{"formula": "InLaSrO₄", "sg": "#107", "xc": "WC", "volume [Å³/atom]": 15.3}
{"formula": "Li2GaMnSe4", "sg": "P2/m", "case": "no spin", "xc": "AM05", "remark": "doubtful: it includes the strain energy of another functional's geometry", "energy relative to the ferromagnetic start [meV per Mn atom]": 888.6}
{"formula": "U2SbN2", "sg": "P-3m1", "xc": "DFT-LDA", "remark": "doubtful", "volume [Å³/atom]": 17.5, "lab value": "U2SbN2 (I4/mmm): volume = 18.67 Å³/atom (diffraction)"}
{"formula": "Pt₂PdPTe", "sg": "#11", "xc": "rMS-RPBEl", "density of states within about 0.2 eV of the Fermi level [states/eV per atom]": 0.421}
{"formula": "Al₂Cu₂IrPt", "sg": "#42", "xc": "optB88-vdW", "volume [Å³/atom]": 15.1}
{"formula": "Ga₄B₂P₅Sb", "sg": "#156", "xc": "PET-OMat-S (machine-learned potential)", "energy of formation [eV/atom]": -0.08}
{"formula": "Ga₈Si₃GeO₄", "sg": "#5", "case": "(100) plane strained biaxially by -3%", "xc": "DFT (PBEsol)", "density of states within about 0.4 eV of the Fermi level [states/eV per atom]": 0.081, "energy relative to the unstrained cell [meV/atom]": 15.32, "mean in-plane stress, positive in tension [GPa]": -4.862}
{"formula": "Bi₂Au₃KRb₂", "sg": "#166", "xc": "WC", "remark": "doubtful: it includes the strain energy of another functional's geometry", "energy of formation [eV/atom]": -0.31}
{"formula": "Bi₂InAu₂", "sg": "#11", "xc": "SevenNet-0 (machine-learned potential)", "remark": "doubtful: it relaxed to a cell whose proportions differ from the given one's by over 8%", "bulk modulus [GPa]": 50}
{"formula": "Cr₂MgO₄", "sg": "#227", "xc": "HSE06 hybrid DFT", "remark": "not the ground state", "largest spin moment on one atom [μB]": 2.893, "lab value": "ordered moment = 2.63 μB (for Cr, 4.2 K)"}
{"formula": "Sn₂K₂O₅", "sg": "#12", "xc": "r2SCAN meta-GGA", "remark": "doubtful", "hole mass (harmonic mean over directions) [m_e]": 4.603}
{"formula": "GaFe₂La", "sg": "#194", "case": "spin-restricted", "xc": "DFT (PBEsol)", "calculated band gap [eV]": 0.00}